LiEu3O4 (Pnma): theory against experiment

Density
- calculated, r2SCAN: 7.69 g/cm³
- measured: 7.51 g/cm³ (single crystal, X-ray density)

Volume
- calculated, r2SCAN: 14.23 Å³/atom
- measured: 14.51 Å³/atom (diffraction)